Calculated properties

When a two-dimensional structure of Mo2WS6 (Cm, monoclinic) (1-layer slab) is calculated with PBE+D3(BJ), the electron affinity is 4.10 eV.
When a Cs2S3(100) slab (Cmc2_1, orthorhombic) (3.9 Å thick film) is calculated with vdW-DF-C09 (remark: doubtful: it includes the strain energy of another functional's geometry), the surface energy is 0.37 J/m².
We ran DFT-PBEsol on ZnMgO2 (P4/mmm, tetragonal) and found that its volume is 9.6 Å³ per atom.
When MoW2NbS8 (P-6m2, hexagonal) is calculated with PBE+D3(BJ), the lattice constant a is 3.187 Å and the lattice constant c is 24.04 Å.
We ran rev-vdW-DF2 on a neutral missing lead atom in litharge (PbO) (32 atoms/cell) and found that its calculated widest gap near the Fermi level is 1.503 eV and its calculated gap between filled and empty levels is 0.000 eV. Experimentally, undoped PbO (tetragonal alpha-PbO, P4/nmm) has a band gap of 1.9 eV (optical measurement).
When a carbon dopant on a nitrogen site (site 4 of 4) in InSc2N3 (C2/m, monoclinic) (doped with 16.7% carbon) is calculated with DFT-r2SCAN, the lattice constant a is 16.87 Å, the lattice constant b is 3.214 Å, the lattice constant c is 5.647 Å, the mean distance from the doped site to its 6 nearest neighbours is 2.334 Å and the change in volume per atom is 1.870 %.
When GeBi2Se4 (R3m) is calculated with r2SCAN+rVV10, the lattice constant a is 4.072 Å, the lattice constant c is 39.94 Å, the density is 7.005 g/cm³, the mean distance to the nearest neighbour is 2.818 Å and the mean spacing of the layers is 13.31 Å.
We ran DFT (LDA) on W4GaInCu2O16 (C2, monoclinic) and found that its hole mass (harmonic mean over directions) is 1.982 m_e.
We ran DFT-PBE on the (0001) surface of corundum-type V2O3 (R-3c) (9.6 Å film) and found that its work function is 3.27 eV. As measured, V2O3 (R-3c) has a work function of 4.9 eV (photoemission spectroscopy).
We ran DFT-PBE on an Al7Cu(11-20) slab (R-3m, rhombohedral) (5.7 Å thick film) and found that its surface energy is 0.96 J/m².
When a CuTiSb(11-20) slab (P6_3/mmc, hexagonal) (9.0 Å thick film) is calculated with WC (remark: doubtful: it includes the strain energy of another functional's geometry), the surface energy is 0.98 J/m².
When a (11-20)-oriented slab of CuAl (~8 Å thick ({110} of the parent cubic lattice)) is calculated with DFT-PBE (remark: doubtful), the density of states within about 0.2 eV of the Fermi level is 0.480 states/eV per atom.
We ran DFT-PBEsol on Al4AsP3 (P-43m, cubic) and found that its electron effective mass is 0.29 electron masses.
We ran DFT-PBEsol on HgCd3Se4 (R3m, rhombohedral) and found that its lattice constant a is 4.320 Å and its lattice constant c is 42.23 Å.
We ran DFT (LDA) on a FeB-type TiSi(001) slab (Pnma, orthorhombic) (4.9 Å thick film) and found that its calculated band gap is 0.00 eV. Measurements on bulk TiSi (Pnma) find a band gap of 0 eV (metallic, no gap).
We ran HSEsol on a baddeleyite TiO2(100) slab (9.4 Å thick film) and found that its calculated smallest direct gap is 3.784 eV. Measurements on bulk TiO2 (anatase, I41/amd) find a smallest direct gap of 3.98 eV (experiment quoted from earlier work).